DFT results

Task: estimate the r2SCAN+SOC result for a neutral Pb-on-Ca antisite in PbCaSr$_2$Se$_4$ [P2/m, #10] (32 atoms per supercell).
Answer: calculated max. energy gap near E$_F$ 2.117 eV and calculated gap between the highest occupied and lowest unoccupied levels 2.117 eV

Q: What does CAM-B3LYP give for In$_8$TeS$_2$Se$_5$ [P3m1, #156]?
A: The calculated max. energy gap near E$_F$ is 3.238 eV and the calculated gap between the highest occupied and lowest unoccupied levels is 3.238 eV.

Q: What does BLYP+D3 give for a neutral Sn vacancy in SnZn$_2$SiN$_4$ [I$\bar{4}$, #82] (40 atoms per supercell) (remark: doubtful: the run may have ended in a false, metastable or unconverged electronic or spin state)?
A: The calculated max. energy gap near E$_F$ is 1.477 eV and the calculated gap between the highest occupied and lowest unoccupied levels is 0.000 eV.

Task: estimate the DFT-HSE06 result for CaH2CdO2Cl2 [P3m1].
Answer: calculated max. energy gap near E$_F$ 4.739 eV and calculated gap between the highest occupied and lowest unoccupied levels 4.739 eV

Experimentally, undoped InAgTe2 (I-42d) has a band gap of 0.96 eV.
Task: estimate the DFT-r2SCAN result for a substitutional Au impurity at the Ag site in chalcopyrite InAgTe$_2$ (on 1 of 8 sublattice sites).
Answer: calculated max. energy gap near E$_F$ 0.396 eV and calculated gap between the highest occupied and lowest unoccupied levels 0.396 eV

Q: What does DFT-HSE06 give for Mg3Cd3Se4Te2 [P3m1]?
A: The calculated max. energy gap near E$_F$ is 1.422 eV and the calculated gap between the highest occupied and lowest unoccupied levels is 1.422 eV.

Task: estimate the DFT-HSE06 result for AlB5N6 [P3m1].
Answer: calculated max. energy gap near E$_F$ 4.671 eV and calculated gap between the highest occupied and lowest unoccupied levels 4.671 eV

Task: estimate the DFT-HSE06 result for KYIn2Br6 [No. 146].
Answer: calculated max. energy gap near E$_F$ 3.851 eV and calculated gap between the highest occupied and lowest unoccupied levels 3.851 eV

Task: estimate the DFT-HSE06 result for HgZn2S3 [R3m].
Answer: calculated max. energy gap near E$_F$ 1.778 eV and calculated gap between the highest occupied and lowest unoccupied levels 1.778 eV

Q: What does CAM-B3LYP give for a substitutional As impurity at the P site (site 3 of 4) in Ga$_7$InP$_8$ [Amm2, #38] (on 1 of 16 sublattice sites)?
A: The calculated max. energy gap near E$_F$ is 4.808 eV and the calculated gap between the highest occupied and lowest unoccupied levels is 4.808 eV.

Task: estimate the DFT-PBEsol result for a substitutional Br impurity at the I site (4-fold site) in MnRbI$_3$ [P$\bar{1}$, #2] (on 1 of 18 sublattice sites).
Answer: calculated max. energy gap near E$_F$ 1.973 eV and calculated gap between the highest occupied and lowest unoccupied levels 1.973 eV

Q: What does DD-RSH-CAM give for Cd substituting for Zn (site 2 of 2) in BeHgZn2S4 [R3m] (1 in 8)?
A: The calculated max. energy gap near E$_F$ is 2.332 eV and the calculated gap between the highest occupied and lowest unoccupied levels is 2.332 eV.

Q: What does sX-LDA give for a substitutional Bi impurity at the Ca site in a sheet of MgCaSbI (on 1 of 8 sublattice sites)?
A: The calculated max. energy gap near E$_F$ is 1.122 eV and the calculated gap between the highest occupied and lowest unoccupied levels is 0.000 eV.

Task: estimate the r2SCAN+rVV10 result for a neutral O vacancy (2-fold site) in α-FeSO$_4$ (36 atoms per supercell).
Answer: calculated max. energy gap near E$_F$ 0.798 eV and calculated gap between the highest occupied and lowest unoccupied levels 0.591 eV

Q: What does DFT (LDA) give for a neutral Mg interstitial in Mg2Cd2Zn3S7 [P1] (28-atom cell)?
A: The calculated max. energy gap near E$_F$ is 1.071 eV and the calculated gap between the highest occupied and lowest unoccupied levels is 1.071 eV.

Q: What does DFT-HSE06 give for a substitutional Bi impurity at the Sr site in orthorhombic ZrSrO$_3$ [Pnma, #62] (on 1 of 8 sublattice sites)?
A: The calculated max. energy gap near E$_F$ is 3.001 eV, the calculated gap between the highest occupied and lowest unoccupied levels is 1.757 eV and the total magnetization of the cell is 1 Bohr magnetons.

Measurements on TaBiO4 (P-1) find a band gap of 2.77 eV (powder, UV-visible diffuse reflectance).
Q: What does GW (G0W0@HSE06) give for triclinic TaBiO$_4$?
A: The calculated max. energy gap near E$_F$ is 4.336 eV and the calculated gap between the highest occupied and lowest unoccupied levels is 4.336 eV.

Task: estimate the DFT-HSE06 result for a neutral Al-on-Sb antisite (site 2 of 3) in Al$_5$GaAs$_3$Sb$_3$ [Pm, #6] (48 atoms per supercell) (remark: doubtful).
Answer: calculated max. energy gap near E$_F$ 0.598 eV and calculated gap between the highest occupied and lowest unoccupied levels 0.598 eV

Q: What does DFT-HSE06 give for a substitutional Pb impurity at the Al site (site 3 of 3) in Al$_3$Ga$_4$P$_4$As$_3$ [R3m, #160] (on 1 of 9 sublattice sites) (remark: doubtful: the k-mesh, or the interpolation on it, may be too coarse)?
A: The calculated max. energy gap near E$_F$ is 0.808 eV, the total magnetization of the cell is 1 Bohr magnetons and the highest spin moment of any atom is 0.112 Bohr magnetons.

Task: estimate the evGW0@r2SCAN result for a neutral Bi vacancy in Cd2AlBiO6 [R3] (40-atom cell) (remark: doubtful).
Answer: calculated max. energy gap near E$_F$ 1.007 eV and calculated gap between the highest occupied and lowest unoccupied levels 1.007 eV

Task: estimate the DFT-HSE06 result for a neutral S-on-Se antisite in CdHgSSe [Pmn21] (32-atom cell).
Answer: calculated max. energy gap near E$_F$ 0.915 eV and calculated gap between the highest occupied and lowest unoccupied levels 0.915 eV

Measurements on Cu3AsS4 (Pmn21) find a band gap of 1.24 eV.
Q: What does DFT-HSE06 give for Cu3AsS4 [Pmn21]?
A: The calculated max. energy gap near E$_F$ is 1.032 eV and the calculated gap between the highest occupied and lowest unoccupied levels is 0.976 eV.

Q: What does r2SCAN+D3(BJ)-ATM give for a substitutional Ge impurity at the P site in Li$_5$PS [P4/mmm, #123] (on 1 of 8 sublattice sites) (remark: doubtful)?
A: The calculated max. energy gap near E$_F$ is 1.370 eV.

Task: estimate the DFT-HSE06 result for a neutral Mg interstitial in W$_4$Zn$_3$MgO$_{16}$ [P2, #3] (24 atoms per supercell).
Answer: calculated max. energy gap near E$_F$ 3.127 eV, calculated gap between the highest occupied and lowest unoccupied levels 1.158 eV, total magnetization of the cell 0.000 Bohr magnetons and highest spin moment of any atom 0.413 Bohr magnetons

Q: What does DFT-HSE06 give for a substitutional Na impurity at the Li site (site 2 of 2) in antifluorite CoLi$_6$O$_4$ (on 1 of 24 sublattice sites)?
A: The calculated max. energy gap near E$_F$ is 3.912 eV, the calculated gap between the highest occupied and lowest unoccupied levels is 3.912 eV, the total magnetization of the cell is 12 Bohr magnetons and the highest spin moment of any atom is 2.563 Bohr magnetons.

Q: What does DFT-PBEsol give for neutral antisite Sn on the As sublattice (next to 3 Sn) in As2K2PbSn [No. 156] (24-atom cell)?
A: The calculated max. energy gap near E$_F$ is 0.387 eV and the calculated gap between the highest occupied and lowest unoccupied levels is 0.000 eV.

Q: What does DFT-r2SCAN give for In substituting for Pb in FrPbF3 [Pm-3m] (1 in 7)?
A: The calculated max. energy gap near E$_F$ is 2.518 eV and the calculated gap between the highest occupied and lowest unoccupied levels is 0.372 eV.

Q: What does DFT-r2SCAN give for a substitutional vanadium impurity at the Sn site in SnSrS$_3$ [R$\bar{3}$, #148] (on 1 of 6 sublattice sites)?
A: The calculated max. energy gap near E$_F$ is 0.620 eV and the calculated gap between the highest occupied and lowest unoccupied levels is 0.620 eV.

Q: What does RS-DDH give for MgZn5S4Se2 [P3m1]?
A: The calculated max. energy gap near E$_F$ is 2.941 eV and the calculated gap between the highest occupied and lowest unoccupied levels is 2.941 eV.

Task: estimate the DFT-HSE06 result for a substitutional Ga impurity at the Si site in ZnCu$_2$SiSe$_2$Te$_2$ [Fmm2, #42] (on 1 of 4 sublattice sites).
Answer: calculated max. energy gap near E$_F$ 0.828 eV and calculated gap between the highest occupied and lowest unoccupied levels 0.000 eV

Task: estimate the DFT-HSE06 result for a neutral Na-on-Rb antisite in Rb2NaAsF6 [Fm-3m] (40-atom cell).
Answer: calculated max. energy gap near E$_F$ 6.128 eV and calculated gap between the highest occupied and lowest unoccupied levels 6.128 eV

Q: What does r2SCAN+D3(BJ) give for a substitutional Zr impurity at the Mg site in calcium titanate-type Al$_2$MgO$_4$ (on 1 of 6 sublattice sites)?
A: The calculated max. energy gap near E$_F$ is 5.629 eV and the calculated gap between the highest occupied and lowest unoccupied levels is 0.000 eV.